Calculated properties

1. Mn3OsSi3 (Pnma): PBE formation energy -0.13 eV per atom
2. NaLiNb2O6 (R3), +1.5% biaxial strain in the (0001) plane: PBE lattice constant a 5.474 Å, lattice constant c 13.90 Å, density 4.303 g/cm³, mean distance to the nearest neighbour 1.965 Å, shortest distance from Li to its first shell of neighbours 2.168 Å, longest distance from Li to its first shell of neighbours 2.370 Å
3. PdSiC (F-43m), on the lattice of NiSiC: TPSS calculated band gap 0.00 eV
4. Li3LaBi2 (P-3m1), +2% biaxial strain in the (0001) plane: r2SCAN0 calculated smallest direct gap 1.889 eV
5. Si2CGe (R3m): WC volume 15.0 Å³ per atom
6. AlInSc2O6 (P-6m2): r2SCAN0 calculated band gap 5.17 eV
7. Nb2TaZrN4 (P3m1): PET-MAD-S 1.6 (machine-learned potential) volume 11.2 Å³ per atom
8. MgSb2 (I4/mmm): PET-OMat-S (machine-learned potential) (remark: doubtful: it relaxed to a cell whose proportions differ from the given one's by over 8%) volume 25.4 Å³ per atom
9. Ga4Na9 (Cmcm): r2SCAN volume 25.8 Å³ per atom
10. Al3As2Sb (P3m1): r2SCAN formation energy -0.46 eV per atom
11. beta-Sn3N4 (P63/m): PBEsol lowest optical phonon at the zone centre (negative if imaginary) 32.17 cm⁻¹
12. W3HfS8 (P-6m2): GFN1-xTB (tight binding) elastic constant C44 10.09 GPa
13. AlAgPtNi (P4mm): PBE density of states within about 0.2 eV of the Fermi level 0.453 states/eV per atom, mean Fermi velocity 5.227 10⁵ m/s, shear modulus (Hill average) 41.54 GPa, Young's modulus (Hill average) 113.8 GPa, elastic constant C11 164.5 GPa, elastic constant C12 132.9 GPa
14. CdNa6I8 (Fm-3m): r2SCAN+D3(BJ) electron effective mass 0.44 electron masses
15. Ni3PtGeSi (P3m1): PET-OMat-S (machine-learned potential) elastic constant C44 46.29 GPa, Poisson's ratio (Hill average) 0.384, longitudinal speed of sound in a polycrystal 4.934 km/s, transverse speed of sound in a polycrystal 2.143 km/s, elastic Debye temperature 311.9 K
16. rock-salt CsCl (Fm-3m), +1% uniaxial strain along [110]: PBEsol volume 41.0 Å³ per atom; vs experimental value: unstrained CsCl (Fm-3m): volume = 43.24 Å³/atom (diffraction)
17. ZnCd2STe2 (Imm2): PET-OMat-S+D3(BJ) (machine-learned potential) volume 29.1 Å³ per atom
18. ordered Al0.25Ga0.75N (P-6m2): PBE+D3(BJ) calculated band gap 1.49 eV; vs experimental value: Al0.25Ga0.75N (alloy): optical gap = 4.2 eV (film, nanostructure, 10 K, approximate absorption edge, waveguide layer in GaN quantum dot heterostructure, photoluminescence excitation)
19. Mg6O5S (P2/m), uniaxially strained by -2.25% along [010], zero transverse strain: LDA calculated smallest direct gap 1.594 eV
20. CaAl2SnO6 (R32), at 10 GPa: vdW-DF-cx calculated band gap 1.27 eV
21. RhCo (P-6m2), +1% biaxial strain in the (0001) plane: MS2 magnetic moment 1.36 μB per atom
22. TaWMo2Si8 (Pmmm): r2SCAN volume 13.7 Å³ per atom
23. Cd6S3Se2Te (Cm), under uniaxial strain of -1% in the [100] direction: LDA volume 26.5 Å³ per atom
24. In2AgCuCl8 (P-4): PBEsol volume 28.0 Å³ per atom
25. nickel oxide (NiO) (Fm-3m): LDA (remark: doubtful) density of states within about 0.2 eV of the Fermi level 0.886 states/eV per atom, mean Fermi velocity 4.279 10⁵ m/s, shear modulus (Hill average) 54.76 GPa, Young's modulus (Hill average) 153.3 GPa, elastic constant C11 370.8 GPa, elastic constant C12 198.5 GPa; vs experimental value: shear modulus = 90.8 GPa (at 298 K, from the elastic constants), Young's modulus = 231.9 GPa (single crystal, 298 K), C11 = 270 GPa, C12 = 125 GPa
26. zinc telluride (ZnTe) (P63mc), initial space group P63mc, form 2: HSEsol calculated smallest direct gap 2.148 eV; vs experimental value: ZnTe (F-43m): band gap = 2.26 eV (bulk)
27. In3YN4 (Pm-3m): LDA bulk modulus 184 GPa
28. ordered Sn0.5Si0.5O2 (Cmmm), +5.4% shear deformation between [100] and [001]: CHGNet 0.3.0 (machine-learned potential) (remark: without LO-TO splitting) highest zone-center phonon 816 cm⁻¹
29. Hf2SnSiO8 (I-4m2), +3% biaxial strain in the (001) plane: LDA energy relative to the unstrained cell 22.51 meV/atom, mean in-plane stress, positive in tension 10.11 GPa
30. GaInSeTe (P-6m2), (0001) in-plane biaxial strain of +1%: r2SCAN+rVV10 volume 30.4 Å³ per atom
31. B2 CoGa (Pm-3m): revPBE+SOC density of states within about 0.2 eV of the Fermi level 0.606 states/eV per atom, mean Fermi velocity 2.530 10⁵ m/s
32. SnGeS4 (P-421m): r2SCAN volume 21.9 Å³ per atom